First-principles data

In experiments on FeAl (Pm-3m), the volume is 12.32 Å³/atom (diffraction). revTPSS gives FeAl [Pm-3m] a volume per atom of 12 A^3/atom. In experiments on CdSnP2 (I-42d), the refractive index is 3.1 (chalcopyrite, at 1600 nm). r²SCANh predicts that chalcopyrite cadmium tin diphosphide [I-42d] (remark: of the electrons alone, at long wavelengths) has a refractive index of 3.13 and a birefringence of 0.0375. Experiment gives BaBr2 (Pnma) a volume of 33.90 Å³/atom (diffraction). DFT (r2SCAN) predicts that cotunnite-type barium dibromide has a volume per atom of 35 A^3/atom. Experiment gives Ba5Nb4O15 (P-3m1) a = 5.788, c = 11.778 Å (5H). rVV10 predicts that hexagonal perovskite Ba5Nb4O15 has a cell parameter a of 5.860 angstrom and a c of 11.895 angstrom.